Simulation summary

Calculations on the (10-10) face of TaAu5 in P-62m, hexagonal (thickness t = 4.3 Å) with r2SCAN+SOC yield an E_vac − EF of 5.2 eV.
With DFT-PBEsol, we obtain for Zr4Nb4Bi3Sb in Amm2 a heat of formation of -0.3 eV per atom.
With DFT-r2SCAN, we obtain for the (110) surface of Ta5Pt in C2/m (9.5 Å film) a theoretical bandgap energy of 0.0 eV.
With r2SCAN+rVV10, we obtain for the (110) surface of ZrRuFeSn in F-43m (6.7 Å film) an E_vac − EF of 4.3 eV.
Calculations on a sheet of CuZnBi in Cmcm (2 layers) with vdW-DF2 (remark: doubtful) yield an E_vac − EF of 4.4 eV.
With DFT-HSE06, we obtain for the (110) face of Ag4Zn in C2/m, monoclinic (thickness t = 10.2 Å) a theoretical bandgap energy of 0.0 eV.
Calculations on CeSn in P63/mmc with BEEF-vdW yield a density of electronic states g(E) within roughly 0.2 eV on either side of the Fermi level of 6.410 states/eV per atom and a Fermi-surface average of vF of 0.304 10⁵ m/s.
Calculations on a (100) film of SrMg2PtGa (about 9 Å thick, with Al for the outermost Ga) with HISS yield an E_vac − EF of 3.4 eV.
Calculations on the V(Pt)⁰ defect in Ir3PtAl4 in P4/mmm, tetragonal (calculated in a cell of 32 atoms) with BEEF-vdW yield a density of electronic states g(E) within roughly 0.4 eV on either side of the Fermi level of 0.233 states/eV per atom.
With r2SCAN+SOC, we obtain for the Sn(Cu)⁰ defect (next to 10 Cu and 2 Sn) in Cu8Sn in I4/mmm, tetragonal (calculated in a cell of 27 atoms) a density of electronic states g(E) within roughly 0.4 eV on either side of the Fermi level of 0.296 states/eV per atom.
Calculations on the (010) face of Ti6CoCu5 in Cmm2, orthorhombic (thickness t = 19.4 Å) with optPBE-vdW (remark: doubtful: it includes the strain energy of another functional's geometry) yield a surface energy per unit area of 1.7 J m⁻².
Calculations on a (010) film of CuInS2 (about 8 Å thick (on the ordered crystal's own axes)) with HISS yield a theoretical bandgap energy of 2.2 eV.
Calculations on a neutral In-on-As antisite (site 7 of 7) in In7AlPAs7 in Pmm2 (32-atom cell) with DFT-HSE06 (remark: doubtful: a missing or small moment may come from starting with too little spin, or none) yield a net spin magnetisation per cell of 0.000 Bohr magnetons and a maximum atom-resolved spin moment of 0.000 Bohr magnetons.
Calculations on the (111) face of Co6BSn2 in Fm-3m, cubic (thickness t = 8.6 Å) with r2SCAN+rVV10 (remark: doubtful) yield a net spin moment of 0.8 μ_B/atom.
With HISS, we obtain for the (110) face of BaAg3Sb2 in C2/m, monoclinic (thickness t = 8.8 Å) an E_vac − EF of 3.6 eV.
With DD-r2SCANH, we obtain for the N(O) defect (site 1 of 2) in Ca2VO3 in Immm, orthorhombic (1/24 substitution) a theoretical width of the largest electronic gap close to EF of 2.489 eV, a theoretical energy gap between occupied and unoccupied states of 2.489 eV, a net spin magnetisation per cell of 1 Bohr magnetons and a maximum atom-resolved spin moment of 2.426 Bohr magnetons.
Calculations on a neutral Al vacancy in Zr3Ir2RhAl3 in P31m (27-atom cell) with v2-sregTM yield a density of electronic states g(E) within roughly 0.4 eV on either side of the Fermi level of 0.596 states/eV per atom.
With DFT-PBEsol, we obtain for Hf substituting for V in D022 VAl3 in I4/mmm (1 in 9) a density of electronic states g(E) within roughly 0.4 eV on either side of the Fermi level of 0.316 states/eV per atom.
Calculations on the V(La)⁰ defect in LaPt3Sn in P4mm, tetragonal (30-atom simulation cell, with respect to the elemental phases) with mBEEF (remark: doubtful: it includes the strain energy of another functional's geometry) yield a formation energy of 5.1 eV.
With DFT-r2SCAN, we obtain for the (100) surface of Ag2GaBS4 in I-4 (8.2 Å film) a surface energy per unit area of 0.7 J m⁻².
With HISS, we obtain for Sn2Si5 in C2/m, monoclinic a theoretical bandgap energy of 0.9 eV.
With DFT-r2SCAN, we obtain for the Hf(Ti) defect (13-fold site) in ZrTi4Ir in C2/m, monoclinic (1/24 substitution) a density of electronic states g(E) within roughly 0.4 eV on either side of the Fermi level of 1.026 states/eV per atom.
With DFT-r2SCAN, we obtain for the (11-20) face of In4AlN3P2 in R3m, rhombohedral (thickness t = 3.7 Å) a VBM depth below vacuum of 5.3 eV.
With WC, we obtain for the Sb(Rh) defect in VRh3 in Pm-3m, cubic (1/24 substitution) a density of electronic states g(E) within roughly 0.4 eV on either side of the Fermi level of 0.842 states/eV per atom.
With DFT-HSE06, we obtain for Cu4C4N4TeSeS2 in Cm, monoclinic an atomic volume of 20 Å³ per atom.
With AM05, we obtain for FeBi2HfO6 in P2_1/c, monoclinic a net spin moment of 0.4 μ_B/atom.
Calculations on MgPt2Ga in P6_3/mmc, hexagonal with DFT-PBEsol yield a bulk modulus B of 147 GPa.
Experimentally, bulk YbNi4P2 (P42/mnm) has a band gap of 0 eV (a metal, no gap). With r2SCAN+rVV10, we obtain for the (001) face of YbNi4P2 in P4_2/mnm, tetragonal (thickness t = 7.1 Å) a theoretical bandgap energy of 0.0 eV.
Calculations on the (010) face of K5AuCl4 in C2/m, monoclinic (thickness t = 6.7 Å) with DFT-HSE06 yield an E_vac − E_CBM of 1.4 eV.
With MACE-MPA-0 (machine-learned potential), we obtain for the Zn(Pt) defect in Y2Pt in Pnma, orthorhombic (1/8 substitution) a substitution energy E_sub of 2.1 eV.
With DFT-r2SCAN, we obtain for the (001) face of Y3AlSe2 in Immm, orthorhombic (thickness t = 6.3 Å) an average nearest-neighbour interatomic distance of 2.889 Å, a film thickness measured between the outermost atomic centers of 4.354 Å and a shortest interatomic distance of 2.838 Å.
Calculations on the Al(Mg)⁰ defect in MgAl2Se4 in P-42m, tetragonal (calculated in a cell of 28 atoms) with DFT-r2SCAN (remark: doubtful) yield a net spin magnetisation per cell of 0.352 Bohr magnetons and a maximum atom-resolved spin moment of 0.023 Bohr magnetons.